First-principles data

Q: What does DFT-LDA give for the cadmium phosphide CdP₄ (P2₁/c, No. 14)?
A: The mean atomic volume is 19.5 Å3/atom.
Experimentally, it has a volume of 20.67 Å³/atom (diffraction).

Q: What does GGA-PBEsol give for PbGeSi₆ (Amm2, No. 38) (remark: without LO-TO splitting)?
A: The top zone-centre optical mode is 477 cm-1.

Q: What does HSE06 hybrid DFT give for the Ir-Pd-Cu-Ga compound IrPdCuGa (F4̄3m, No. 216) ((001) in-plane biaxial strain of +1%)?
A: The mean atomic volume is 13.6 Å3/atom.

Task: estimate the r2SCAN meta-GGA result for V5Ge (Cmmm).
Answer: electron-phonon resistivity at 300 K 48.9 μΩ·cm

Task: estimate the PET-OMAD-S (machine-learned potential) result for ordered CaS₀.₇₅Se₀.₂₅ (Pm3̄m, No. 221).
Answer: mean atomic volume 23.1 Å3/atom

Q: What does r2SCAN+D4 give for the potassium magnesium zinc selenide K₂MgZn₂Se₄ (C2/m, No. 12)?
A: The conduction-band effective mass is 0.23 m_0.

Q: What does WC give for L21 ScPt₂In (remark: doubtful: it includes the strain energy of another functional's geometry)?
A: The formation enthalpy is -0.93 eV per atom.

Task: estimate the r2SCAN meta-GGA result for zinc blende BeS (F4̄3m, No. 216) ((111) in-plane biaxial strain of -2%).
Answer: a 4.821 angstrom, mass density 2.437 g/cm3, ⟨d_NN⟩ 2.080 angstrom, d_min(Be–first shell) 2.080 angstrom, maximum first-shell Be–neighbour separation r_max 2.109 angstrom and ε_zz (z normal to the (111) plane) 0.763 %
Measurements on unstrained BeS (ZnS type, F-43m) find a density of 2.36 g/cm³. Measurements on unstrained BeS (zinc blende (B3), F-43m) find a = 4.87 Å (powder, 300 K, energy-dispersive x-ray diffraction).